Calculated properties

Compound & Space group & measured & Method & Remark & Result \\
\hline
Sr-122 & I4/mmm, No. 139 & bulk modulus 63.63 GPa (powder, 295 K, synchrotron X-ray diffraction in helium) & r²SCAN & - & B$_0$ 61 GPa \\
PrGa$_2$Al$_2$ & I4/mmm, No. 139 & - & r²SCAN & - & bandwidth of hyperbolic dispersion 0.00 eV; interband ε$_2$ averaged over 800–2500 nm 35 \\
AgWAsO$_6$ & P$\bar{3}$1c, No. 163 & - & r²SCAN & - & B$_0$ 88 GPa \\
La$_6$PSe$_3$S$_2$ & C2/m, No. 12 & - & r²SCAN+rVV10 & - & ρλ product along the least favorable axis 29.0 ×10⁻¹⁶ Ω m² \\
Ba$_3$LaSn$_2$O$_9$ & P$\bar{3}$m1, No. 164 & - & r²SCAN & - & ΔH$_f$ -2.58 eV per atom \\
Cs3Ho3NpS8 & R-3m & - & r²SCAN+rVV10 & - & electron band mass 3.50 m_0 \\
KTmGeCl$_6$ & P312, No. 149 & - & r²SCAN+rVV10 & - & electron band mass 1.40 m_0 \\
TiTa$_2$Se$_2$S$_4$ & P3m1, No. 156 & - & r²SCAN+rVV10 & - & shortest Ta–S distance 2.48 Å; shortest Ti–Se distance 2.54 Å \\
MoFeAs$_2$ & Pmc2$_1$, No. 26 & - & r²SCAN & - & Mo 4d PDOS per atom integrated over occupied states 5.5; centre of gravity of the occupied Mo 4d states with respect to the Fermi energy -2.88 eV; Fe 3d PDOS per atom integrated over occupied states 6.8; centre of gravity of the occupied Fe 3d states with respect to the Fermi energy -2.86 eV; As 4s PDOS per atom integrated over occupied states 1.6; centre of gravity of the occupied As 4s states with respect to the Fermi energy -11.98 eV \\
Nd$_5$As$_2$O$_{10}$Cl & C2/m, No. 12 & - & r²SCAN & - & B$_0$ 100 GPa \\
Sr$_4$PdPt$_3$ & Pmm2, No. 25 & - & r²SCAN & - & total DOS at the Fermi energy calculated with SOC 0.16 per eV per atom \\
YIrH$_6$ & R$\bar{3}$m, No. 166 & - & r²SCAN & - & shortest Ir–H distance 1.64 Å; shortest Y–H distance 2.45 Å \\
Y$_2$Al$_2$Ge$_3$ & C2/m, No. 12 & - & r²SCAN & - & elastic constant C$_{11}$ 146 GPa; elastic constant C$_{12}$ 39.6 GPa; elastic constant C$_{13}$ 49.2 GPa; elastic constant C$_{22}$ 140 GPa; elastic constant C$_{23}$ 67.8 GPa; elastic constant C$_{33}$ 93.4 GPa \\
Sr$_2$AgGe$_3$ & Fmmm, No. 69 & - & r²SCAN & metallic, and in good metals electrons carry most of the heat & Pugh's ratio B/G 1.40; speed of sound (longitudinal) 4.40 km s⁻¹; shear-wave speed c$_s$ 2.66 km s⁻¹; average elastic wave velocity v$_m$ 2.94 km s⁻¹; Debye characteristic temperature 298 K; minimum lattice thermal conductivity 0.63 W/mK \\
Pb2MnAlS5 & Cmc21 & - & r²SCAN & - & magnitude of the Mn spin magnetic moment with spin-orbit coupling 3.72 Bohr magnetons \\
La$_7$Bi$_3$N$_2$ & I4/mmm, No. 139 & - & r²SCAN+rVV10 & - & La 5d PDOS at E$_F$ (states/eV/La atom) 1.12; La 4f PDOS at E$_F$ (states/eV/La atom) 0.15; Bi 6s PDOS at E$_F$ (states/eV/Bi atom) 0.007; Bi 6p PDOS at E$_F$ (states/eV/Bi atom) 0.13; N 2p PDOS at E$_F$ (states/eV/N atom) 0.079 \\
La$_6$TcI$_{10}$ & P$\bar{1}$, No. 2 & - & r²SCAN+rVV10 & - & average volume per atom 41.6 Å³/atom \\
Pb(OH)2 & Cm & - & r²SCAN & - & theoretical direct band gap with SOC 2.80 eV \\
Ba$_3$Sc$_2$(PO$_4$)$_4$ & P2$_1$/c, No. 14 & - & HSE & - & theoretical E$_g$^dir 6.81 eV; bandgap calculated with spin–orbit coupling (SOC) 6.81 eV \\
CsRb$_4$KSb$_2$ & P$\bar{6}$m2, No. 187 & - & r²SCAN+rVV10 shifted to the HSE06 gap & - & theoretical absorption edge offset above E$_g$ 0.37 eV; direct absorption onset at α = 10 μm⁻¹ 1.65 eV; direct absorption coefficient at 589 nm 14 per μm; ideal solar cell efficiency for a 0.5 μm thick absorber with direct absorption only 10.0 % \\
HfPtAu & P4/mmm, No. 123 & - & r²SCAN & - & Re ε$_r$ at 633 nm wavelength 12; ε″(633 nm) 8.7 \\
MgNi$_2$O$_3$ & P$\bar{3}$m1, No. 164 & - & r²SCAN+U & - & valence-band separation E$_{v1}$ − E$_{v2}$ within the VBM spin channel 0.00 eV \\
LaZnFeSnO$_6$ & Pc, No. 7 & - & r²SCAN+U shifted to the HSE06 gap & - & static index of refraction (electronic only) 2.08; optical dielectric constant 4.31; n at 589 nm 2.14; long-wavelength refractive-index anisotropy 0.040; optical anisotropy Δn (589 nm) 0.044; Abbe's number 23 \\
PrZnSn & P6$_3$/mmc, No. 194 & - & r²SCAN & - & interband ε$_2$ averaged over 800–2500 nm 22 \\